SrCa2MgPb2 (Pmn2_1, no. 31), (100) facet, 7.6 Å thick film; GGA-PBEsol; IP: 2.9 eV
TiSiN2O (Cc, no. 9), (010) facet, 11.6 Å thick film; r²SCAN (remark: doubtful: it includes the strain energy of another functional's geometry); surface energy per unit area: 1.7 J/m^2
Ca2Si2As3Br3 (Cm, no. 8), (010) facet, 4.1 Å thick film; GGA-PBEsol; average nearest-neighbor distance ⟨dNN⟩: 2.440 Å; z_max − z_min of the slab's atomic positions: 3.401 Å; minimum nearest-neighbour distance: 2.196 Å
ZrTiAl2Sb2 (F222, no. 22); r²SCAN; density of states within about 0.4 eV of the Fermi energy: 0.425 states/eV per atom
As3SbSe2Te4 (Pm), S substituting for Se (6-fold site), 1 in 8; GGA-PBEsol; substitutional energy: 0.1 eV
SnSi5 (P3m1, no. 156), (11-20) facet, film thickness: 5.9 Å, termination: H; SCAN; IP: 5.0 eV
MoRh (P-6m2, no. 187), (11-20) facet, 6.9 Å thick film; GGA-PBEsol; work function Φ: 4.3 eV
germanium(II) fluoride (P4_12_12, no. 92); GGA-PBE; highest Gamma-point phonon wavenumber of the calculated cell: 508.2 cm-1
Hf3CoPd2Ge3 (Amm2), (010) surface, 11.8 Å film; DFT-LDA; work function Φ: 3.7 eV
CuPt (P4/mmm); GGA-PBEsol (remark: doubtful: the cell and its end members may not have kept one structure); mixing energy relative to Cu and Pt in the Fm-3m structure: -116.4 meV per atom
boron nitride (P-6m2, no. 187), nanosheet, 3-layer; revPBE; IP: 5.7 eV
MnFe3 (R-3m, no. 166), (11-20) facet, 3.6 Å thick film; GGA-PBEsol (remark: doubtful); work function Φ: 4.6 eV
ordered Ga0.5Al0.5Sb (Pm, no. 6), In_{Ga} (site 2 of 3), 1 in every 6 substituted; GGA-PBEsol; substitutional energy: 0.2 eV
InAl2P3 (P3m1, no. 156), (11-20) facet, 4.0 Å thick film; HSEsol; calculated minimum direct band gap: 2.963 eV
Sn4SSe2Te (Pm, no. 6); rev-vdW-DF2; lattice parameter along the a axis: 4.586 Å; cell parameter along the b axis: 4.210 Å; cell length c: 11.70 Å; density: 5.827 g/cm3; average nearest-neighbor distance ⟨dNN⟩: 2.763 Å; lattice parameter β (conventional cell): 90.42 degrees
lead zirconate titanate 50/50 (P4mm, no. 99), N_{O} (next to 1 Zr), 1 in every 24 substituted; GGA-PBE (remark: doubtful: the moment doesn't fit the electron count, so bands are partly filled on this k-mesh); calculated largest energy gap near the Fermi level: 1.374 eV; calculated HOMO-LUMO gap: 0.000 eV
NaLiIn2Te4 (I422, no. 97); GGA-PBE; directional harmonic mean hole mass ⟨1/mh*⟩⁻¹: 0.448 m0
orthorhombic KCNS; r²SCAN; lattice parameter along the a axis: 6.700 Å; cell parameter along the b axis: 6.662 Å; cell length c: 7.515 Å [measured: a = 6.66, b = 6.635, c = 7.58 Å (diffraction, on the paper's own axes)]
InGaSSe (P-3m1), neutral In-on-Ga antisite, 32-atom cell, from the pure elements; SevenNet-0+D3(BJ) (machine-learned potential); energy of formation: 0.0 eV
In2GaAlO6 (Cm, no. 8); GGA-PBE; density: 6.008 g/cm3; average nearest-neighbor distance ⟨dNN⟩: 1.966 Å; lattice parameter along the a axis: 11.35 Å; cell parameter along the b axis: 3.145 Å; cell length c: 6.761 Å; lattice parameter β (conventional cell): 104.7 degrees
CuO (P42/mmc), (101) surface, 5.1 Å film; PW91; density of states within about 0.2 eV of the Fermi energy: 0.723 states/eV per atom
fluorite CdF2 (Fm-3m), (110) surface, 9.7 Å film; GLLB-SC; calculated minimum direct band gap: 6.118 eV [measured: bulk CdF2 (Fm-3m): smallest direct gap = 8.7 eV]
Co3InN (Pm-3m); HSE; calculated E_gap: 0.0 eV
ScVB4 (Pmmm, no. 47), neutral Vac_{B} (site 1 of 2), 24-atom cell, chemical potentials of the pure elements; DFT-LDA (remark: doubtful: it includes the strain energy of another functional's geometry); energy of formation: 3.6 eV
TiSi3O8 (Immm, no. 71), P_{O} (site 2 of 3), 1 in every 24 substituted; PW91 (remark: doubtful: it includes the strain energy of another functional's geometry); substitutional energy: 8.5 eV
AgCuI2 (P2_1/m, no. 11), nanosheet, 2-layer; PBE+D3(BJ); electron affinity (EA): 3.5 eV
B1 germanium carbide, (001) facet, 6.5 Å thick film; WC; work function Φ: 4.7 eV
Sn3PbSe4 (Pm-3m, no. 221); SCAN; calculated HOMO-LUMO gap: 0.000 eV
Pt2AgZn (P4/mmm), Al substituting for Ag, 1 in 8; PET-MAD-S 1.6 (machine-learned potential); substitutional energy: -2.2 eV
lithium hydride (Fm-3m, no. 225), (110) facet, 9.9 Å thick film; DFT-LDA (remark: doubtful: it includes the strain energy of another functional's geometry); surface energy per unit area: 0.9 J/m^2
In9Al2GaN12 (P31m); GGA-PBEsol; formation energy: -0.3 eV atom⁻¹
K3GaP2 (C2/c, no. 15); PET-OMat-S (machine-learned potential); isotropic shear modulus μ (Hill approximation): 3.45 GPa; polycrystalline Young's modulus (Hill): 9.56 GPa